First-principles data

As measured, SiC (3-layer polytype, F-43m) has a highest zone-centre phonon of 795 cm⁻¹ (Raman). We ran DFT-PBEsol on SiC (space group No. 69) (remark: without LO-TO splitting) and found that its highest phonon wavenumber at q = 0 (without LO–TO splitting) is 1135 1/cm.